Computed values

GGA-PBE run on orthorhombic TiSi2O6 in C222, +1.5% biaxial strain parallel to (001) finished: calculated smallest direct gap = 4.101 eV
PBE+D3(BJ) run on VMoS2Se2 in P-6m2, at 1.5 GPa finished: density of states within about 0.2 eV of the Fermi level = 0.263 states/eV per atom, spin polarisation near the Fermi level = -8.07 %, largest spin moment on one atom = 0.757 μB
B3LYP run on diamond (carbon) finished: calculated band gap = 5.95 eV; vs expt.: band gap 5.47 eV (diamond, 300 K)
HSE06 run on tetragonal ordered GaP0.5Sb0.5 in P-4m2 finished: calculated smallest direct gap = 0.885 eV
revTPSS run on Rh2O3 in R-3c, +0.5% biaxial strain in the (10-10) plane finished: calculated band gap = 0.79 eV; vs expt.: unstrained Rh2O3 (I, R-3c): band gap 1.4 eV
MACE-MPA-0 (machine-learned potential) run on Pb4Sn3Se7 in R-3m, -2% biaxial strain in the (0001) plane finished: energy relative to the unstrained cell = 3.990 meV/atom, mean in-plane stress, positive in tension = -1.099 GPa
HSEsol run on orthorhombic TiWO5 in Pmn21, -0.5% biaxial strain parallel to (001) finished: calculated band gap = 2.30 eV
AM05 run on hexagonal HfZr2N3 in P-6m2 (remark: doubtful: it includes the strain energy of another functional's geometry) finished: formation energy = -2.01 eV/atom
GGA-PBE run on orthorhombic ordered BaZr0.5Ti0.5O3 in Pmm2, (001)-plane biaxial strain: +3%, cell clamped out of plane finished: mean distance to the nearest neighbour = 2.183 Å, shortest distance from Ti to its first shell of neighbours = 1.802 Å, longest distance from Ti to its first shell of neighbours = 2.139 Å
PET-MAD-S 1.6 (machine-learned potential) run on trigonal lanthanum sesquioxide in P-3m1, (10-10)-plane biaxial strain: +2.4%, cell clamped out of plane finished: lowest optical phonon at the zone centre (negative if imaginary) = 86.38 cm⁻¹
HSE06 run on 15R-SiC in R3m finished: calculated band gap = 2.90 eV; vs expt.: band gap 3.0 eV (15R, indirect)
r²SCAN run on hexagonal TiMoN2 in P-6, +0.8% biaxial strain parallel to (0001) finished: strain normal to the (0001) plane = -0.405 %
r2SCAN+D3(BJ) run on trigonal GeSSe in P3m1 finished: formation energy = -0.26 eV/atom
GGA-PBE run on Zn5SSe3Te in Imm2, -1.6% biaxial strain in the (001) plane finished: calculated smallest direct gap = 0.926 eV
GGA-PBE run on tetragonal Ga2Cu in P4/mmm finished: volume = 17.2 Å³/atom; vs expt.: volume 15.59 Å³/atom (diffraction)
revTPSS run on monoclinic NbTi3O8 in C2/m, +1.5% biaxial strain parallel to (001) finished: largest spin moment on one atom = 0.239 μB